First-principles data

SnS2 [Fd-3m], -3.6% uniaxial strain along [001], other dimensions held
functional: PBEsol
lowest optical phonon frequency at Γ (imaginary shown as negative): 54.24 cm^-1

NiWO4 [P2/c], +1.5% biaxial strain in the (010) plane
functional: SCAN+rVV10
remark: not the ground state
maximum local spin moment: 1.696 μ_B
experiment: NiWO4 (P2/c): ordered moment = 2.25 μB (for Ni, by neutron diffraction, on a single crystal)

Li3PS3 [R3m, rhombohedral]
functional: DD-r2SCANH
theoretical smallest direct gap: 4.362 eV

cadmium silver chloride CdAgCl3 [P-31m, trigonal], using the MgAgCl3 cell parameters
functional: evGW0@r2SCAN
theoretical smallest direct gap: 4.598 eV

YbPdAg4 [F-43m], on the lattice of YbPdCu4
functional: PBEsol
remark: doubtful
near-Fermi-level density of states (DOS, window half-width ≈ 0.2 eV): 0.717 states/eV per atom

Al4N2AsSb [Pmm2, orthorhombic]
functional: BEEF-vdW
near-Fermi-level density of states (DOS, window half-width ≈ 0.2 eV): 0.225 states/eV per atom

cesium lithium cadmium oxide CsLiCdO2 [C2/m, monoclinic]
functional: HSE06
theoretical band gap: 3.12 eV

zinc aluminum selenide ZnAl2Se4 [I-42m, tetragonal], +1% (110) biaxial strain
functional: HISS
remark: without LO-TO splitting
ω_max(Γ): 419 cm^-1

lithium thallium bromide Li3Tl2Br5 [C2/m, monoclinic], +1% (001) biaxial strain
functional: optB88-vdW
theoretical smallest direct gap: 3.397 eV

strontium calcium gold antimonide SrCaAuSb [F-43m, cubic]
functional: PBEsol
electron effective mass: 0.13 m₀

silver zinc tin sulfide Ag2ZnSnS4 [I-42m, tetragonal], +1.5% (001) biaxial strain
functional: PET-OMAD-S (machine-learned potential)
ΔE vs. the undeformed cell: 1.708 meV/atom
average of the two in-plane principal stresses (tension taken as positive): 0.781 GPa

K2CaI3Br [Cm]
functional: PBEsol
polycrystalline longitudinal elastic wave velocity vl: 2.597 km s⁻¹
polycrystalline transverse sound velocity: 1.435 km s⁻¹
Debye characteristic temperature from elastic data: 142.1 K

cesium rubidium iridium sulfide CsRb2Ir3S6 [Cm, monoclinic]
functional: PBEsol
arithmetic mean of the Voigt and Reuss shear moduli: 41.01 GPa
polycrystalline Young's modulus (Hill): 104.5 GPa
highest Γ-point phonon frequency of the simulation cell: 374.6 cm^-1
ΔE_mix vs. R3m CsIrS2 and R3m RbIrS2: 3.291 meV/atom
Poisson's ratio from the Hill-averaged bulk and shear moduli: 0.274
polycrystalline longitudinal elastic wave velocity vl: 4.319 km s⁻¹

ordered AsSbSe0.5S0.5Te2 [P2/m, monoclinic]
functional: r2SCAN+D3(BJ)
formation energy from the elements: -0.12 eV atom⁻¹

magnesium indium chloride MgIn2Cl4 [C2/m, monoclinic]
functional: HSE06
theoretical band gap: 2.97 eV

TaIrPdNi intermetallic [I-4m2, tetragonal]
functional: MACE-MPA-0 (machine-learned potential)
arithmetic mean of the Voigt and Reuss shear moduli: 101.6 GPa
polycrystalline Young's modulus (Hill): 267.0 GPa
elastic constant C11: 331.5 GPa
elastic constant C12: 200.2 GPa
elastic constant C13: 189.3 GPa
elastic constant C33: 327.9 GPa

SrAg2GeS4 [I222, orthorhombic]
functional: r2SCAN
hole effective mass (harmonic mean over directions): 0.437 m₀

rutile SnO2 [P42/mnm], +3.6% uniaxial strain along [001], other dimensions held
functional: GW (G₀W₀@r2SCAN)
theoretical band gap: 2.29 eV
experiment: unstrained SnO2 (rutile, P42/mnm): band gap = 3.7 eV (0 K)

Ga2BiSbS4 [P2, monoclinic]
functional: r2SCAN
mean Bi–neighbor distance (2 nearest neighbors): 2.771 Å
mean Sb–neighbor distance (2 nearest neighbors): 2.726 Å

MgHg3SeTe2S [Pm]
functional: PBEsol
arithmetic mean of the Voigt and Reuss shear moduli: 13.14 GPa
polycrystalline Young's modulus (Hill): 35.79 GPa
Poisson's ratio from the Hill-averaged bulk and shear moduli: 0.362
polycrystalline longitudinal elastic wave velocity vl: 2.982 km s⁻¹
polycrystalline transverse sound velocity: 1.387 km s⁻¹
Debye characteristic temperature from elastic data: 149.4 K

Hf2SnPtS8 [C2/m]
functional: MACE-MPA-0 (machine-learned potential)
formation energy from the elements: -0.91 eV atom⁻¹

ordered In0.25Ga0.75As [Pmm2, orthorhombic], +1% (010) biaxial strain
functional: GFN1-xTB (tight binding)
lowest optical phonon frequency at Γ (imaginary shown as negative): 39.57 cm^-1

InGa3N3As [Cm, monoclinic], +3% (010) biaxial strain
functional: r2SCAN
maximum distance from As to its first-shell neighbors: 2.585 Å
lattice strain perpendicular to the (010) planes: -1.845 %

GeTe [Cmcm]
functional: vdW-DF-C09
remark: doubtful: it relaxed to a cell whose proportions differ from the given one's by over 8%
mean atomic volume: 30.0 Å³ per atom
experiment: GeTe (Fm-3m): volume = 26.81 Å³/atom (diffraction)